- IrLaP in I4_1md: r²SCAN ρ_calc 9.707 g/cm3, average nearest-neighbor distance 2.629 Å, a-axis lattice constant 4.165 Å, lattice parameter c 14.29 Å, average distance from the Ir site to its 3 nearest neighbors 2.393 Å; vs experimental value: a = 4.149, c = 14.278 Å (X-ray diffraction)
- ScSb2 in I4/mcm: r²SCAN ρ_calc 6.379 g/cm3, average nearest-neighbor distance 2.909 Å, a-axis lattice constant 6.788 Å, lattice parameter c 6.518 Å, average distance from the Sc site to its 10 nearest neighbors 3.102 Å
- NiAuIrTa in I-4m2: r²SCAN ρ_calc 17.78 g/cm3, average nearest-neighbor distance 2.735 Å, a-axis lattice constant 3.867 Å, lattice parameter c 7.853 Å, average distance from the Au site to its 12 nearest neighbors 2.749 Å
- Ba2Sc2Si2O in I4/mmm: r²SCAN ρ_calc 4.193 g/cm3, average nearest-neighbor distance 2.623 Å, a-axis lattice constant 4.448 Å, lattice parameter c 17.48 Å, mean distance between the Ba site and its first-shell neighbors 2.942 Å
- Ga4Se5S in Cm: r2SCAN+D3(BJ) ρ_calc 5.156 g/cm3, average nearest-neighbor distance 2.391 Å, a-axis lattice constant 19.34 Å, cell parameter along the b axis 3.799 Å, lattice parameter c 6.187 Å, angle between the a and c axes of the conventional cell 90.16 deg
- magnesium peroxide in Pa-3, -0.5% biaxial strain in the (001) plane: r²SCAN ρ_calc 3.334 g/cm3, average nearest-neighbor distance 1.681 Å, minimum distance from Mg to its nearest neighbors 2.069 Å, distance from magnesium to the furthest atom in its first coordination sphere 2.081 Å, strain perpendicular to the (001) plane 0.300 %; vs experimental value: unstrained MgO2 (Pa-3): density 3.3 g/cm³
- Au2CrInO4 in C2/m: GGA-PBEsol (remark: not the ground state) ρ_calc 9.897 g/cm3, average nearest-neighbor distance 2.049 Å, a-axis lattice constant 5.433 Å, cell parameter along the b axis 3.146 Å, lattice parameter c 12.26 Å, angle between the a and c axes of the conventional cell 90.17 deg
- Mo2ZrN3 in P4/mmm: r²SCAN ρ_calc 8.358 g/cm3, average nearest-neighbor distance 2.161 Å, a-axis lattice constant 3.123 Å, lattice parameter c 13.25 Å, average distance from the Mo site to its 6 nearest neighbors 2.204 Å
- Al5Pd in I4/mcm: r²SCAN ρ_calc 3.974 g/cm3, average nearest-neighbor distance 2.601 Å, a-axis lattice constant 6.359 Å, lattice parameter c 9.975 Å, average distance from the Pd site to its 10 nearest neighbors 2.622 Å
- W2SiGe in Cmmm: r²SCAN ρ_calc 13.02 g/cm3, average nearest-neighbor distance 2.549 Å, a-axis lattice constant 3.269 Å, cell parameter along the b axis 4.589 Å, lattice parameter c 7.961 Å, average distance from the W site to its 12 nearest neighbors 2.810 Å
- Ga5IrTa3 in P-62m: r²SCAN ρ_calc 12.71 g/cm3, average nearest-neighbor distance 2.554 Å, a-axis lattice constant 6.548 Å, lattice parameter c 3.813 Å, average distance from the Ta site to its 15 nearest neighbors 3.020 Å
- CoNi6Sb in P-6m2: r²SCAN ρ_calc 9.533 g/cm3, average nearest-neighbor distance 2.485 Å, a-axis lattice constant 5.080 Å, lattice parameter c 4.153 Å, average distance from the Co site to its 12 nearest neighbors 2.537 Å
- Al2AgRu2Ti in Cmmm: r²SCAN ρ_calc 7.946 g/cm3, average nearest-neighbor distance 2.590 Å, a-axis lattice constant 4.378 Å, cell parameter along the b axis 12.58 Å, lattice parameter c 3.126 Å, average distance from the Ag site to its 8 nearest neighbors 2.692 Å
- LuYH4S4Cl2 in Pm: r²SCAN ρ_calc 3.482 g/cm3, average nearest-neighbor distance 1.812 Å, a-axis lattice constant 7.492 Å, cell parameter along the b axis 3.831 Å, lattice parameter c 7.965 Å, angle between the a and c axes of the conventional cell 103.0 deg
- ZnMg4S2TeSe2 in Cm: r²SCAN ρ_calc 3.361 g/cm3, average nearest-neighbor distance 2.476 Å, a-axis lattice constant 21.72 Å, cell parameter along the b axis 4.157 Å, lattice parameter c 5.814 Å, angle between the a and c axes of the conventional cell 105.4 deg
- strontium tungstate in Cmc2_1: GGA-PBEsol ρ_calc 6.907 g/cm3, average nearest-neighbor distance 1.974 Å, a-axis lattice constant 3.879 Å, cell parameter along the b axis 14.60 Å, lattice parameter c 5.697 Å, closest interatomic contact involving tungsten 1.804 Å; vs experimental value: SrWO4 (scheelite, I41/a): density 6.354 g/cm³
- Ba2GaO4 in I4/mmm: r²SCAN ρ_calc 6.340 g/cm3, average nearest-neighbor distance 2.210 Å, a-axis lattice constant 4.026 Å, average distance from the Ga site to its 6 nearest neighbors 2.008 Å
- Ti3NbCN3 in P3m1: r²SCAN ρ_calc 5.866 g/cm3, average nearest-neighbor distance 2.167 Å, a-axis lattice constant 2.939 Å, lattice parameter c 11.00 Å, average distance from the Ti site to its 6 nearest neighbors 2.171 Å
- Ti3Ta5C4 in Cm: r²SCAN ρ_calc 11.23 g/cm3, average nearest-neighbor distance 2.160 Å, a-axis lattice constant 10.73 Å, cell parameter along the b axis 6.152 Å, lattice parameter c 4.916 Å, angle between the a and c axes of the conventional cell 91.15 deg
- GaAu2Ti in P6_3/mmc: r²SCAN ρ_calc 12.22 g/cm3, average nearest-neighbor distance 2.688 Å, a-axis lattice constant 4.362 Å, lattice parameter c 8.436 Å, average distance from the Au site to its 11 nearest neighbors 2.806 Å
- HfSH2 in I4mm: r²SCAN ρ_calc 7.609 g/cm3, average nearest-neighbor distance 2.060 Å, a-axis lattice constant 3.347 Å, lattice parameter c 8.280 Å, average distance from the S site to its 13 nearest neighbors 2.689 Å
- Zn2SbTe in Amm2: GGA-PBEsol ρ_calc 7.088 g/cm3, average nearest-neighbor distance 2.726 Å, a-axis lattice constant 4.945 Å, cell parameter along the b axis 5.443 Å, lattice parameter c 6.617 Å, average distance from the Zn site to its 7 nearest neighbors 2.798 Å
- ZnSrSb in P6_3/mmc: r²SCAN ρ_calc 5.500 g/cm3, average nearest-neighbor distance 2.904 Å, a-axis lattice constant 4.502 Å, lattice parameter c 9.451 Å, average distance from the Zn site to its 3 nearest neighbors 2.599 Å
- Pb2GeSSe2 in I4mm: HSE ρ_calc 6.809 g/cm3, average nearest-neighbor distance 2.736 Å, a-axis lattice constant 4.182 Å, lattice parameter c 18.89 Å, average distance from the Ge site to its 6 nearest neighbors 2.993 Å
- CuAl2Mo in P4/mmm: GGA-PBEsol ρ_calc 6.354 g/cm3, average nearest-neighbor distance 2.628 Å, a-axis lattice constant 2.725 Å, lattice parameter c 7.511 Å, average distance from the Al site to its 12 nearest neighbors 2.703 Å
- Pd2Co2SrBa3N2 in Fmmm: r²SCAN ρ_calc 6.414 g/cm3, average nearest-neighbor distance 2.485 Å, a-axis lattice constant 6.982 Å, cell parameter along the b axis 11.16 Å, lattice parameter c 11.40 Å, avg. distance from Sr to its 2 NNs 2.729 Å
- Tl2Au4SbBi in Fmmm: GGA-PBEsol ρ_calc 13.28 g/cm3, average nearest-neighbor distance 2.858 Å, a-axis lattice constant 7.774 Å, cell parameter along the b axis 8.505 Å, lattice parameter c 11.55 Å, average distance from the Tl site to its 6 nearest neighbors 2.884 Å
- RuLiP2O6 in R3: GGA-PBEsol (remark: doubtful) ρ_calc 2.605 g/cm3, lattice parameter c 21.07 Å
- SnSiGe3 in C2/m: r²SCAN ρ_calc 4.967 g/cm3, average nearest-neighbor distance 2.456 Å, a-axis lattice constant 13.58 Å, cell parameter along the b axis 4.099 Å, lattice parameter c 10.03 Å, angle between the a and c axes of the conventional cell 119.2 deg
- Nb4Zr in R-3m: r²SCAN ρ_calc 8.143 g/cm3, average nearest-neighbor distance 2.815 Å, a-axis lattice constant 4.760 Å, lattice parameter c 14.43 Å, average distance from the Zr site to its 8 nearest neighbors 2.944 Å
- In2GeSb2Te7 in P-3m1: r2SCAN+rVV10 ρ_calc 6.408 g/cm3, average nearest-neighbor distance 2.959 Å, a-axis lattice constant 4.255 Å, lattice parameter c 23.79 Å, average distance from the In site to its 6 nearest neighbors 3.015 Å
- Zn4Se3Te in Cm: r²SCAN ρ_calc 5.375 g/cm3, average nearest-neighbor distance 2.479 Å, a-axis lattice constant 15.16 Å, cell parameter along the b axis 4.086 Å, lattice parameter c 7.059 Å, angle between the a and c axes of the conventional cell 117.7 deg